First-principles data

| Compound | Space group | Method | Calculated band-gap energy [eV] | experiment |
|---|---|---|---|---|
| SrGaSbO | P63mc | hybrid DFT (HSE06) | 1.68 | - |
| NaLi2Zn3Sb3 | P3m1, #156 | hybrid DFT (HSE06) | 1.06 | - |
| BeZnH4 | C2221, #20 | G0W0 with spin-orbit coupling | 6.58 | - |
| GaAlP2S8 | P222, #16 | hybrid DFT (HSE06) | 3.73 | - |
| Na2BiCuCl6 | R3 | DFT (r2SCAN) | 2.45 | - |
| LiAgB2 | R3m, #160 | DFT (PBEsol) | 0.00 | - |
| K2PdBrF3 | Amm2, #38 | DFT (r2SCAN) | 1.34 | - |
| Sr4N2Te | C2/m, #12 | DFT (r2SCAN) | 0.38 | - |
| GeMoO4 | I41/a, #88 | hybrid DFT (HSE06) | 2.58 | - |
| chalcopyrite CuBSe2 | - | r2SCAN+rVV10 | 1.65 | - |
| boron nitride (BN) | P-6m2, #187 | hybrid DFT (HSE06) | 5.68 | optical gap = 6.04 eV (deep-UV cryogenic micro-photoluminescence of the exciton) |
| Mg9Se8Br2 | R-3m, #166 | DD-RSH-CAM with spin-orbit coupling | 3.24 | - |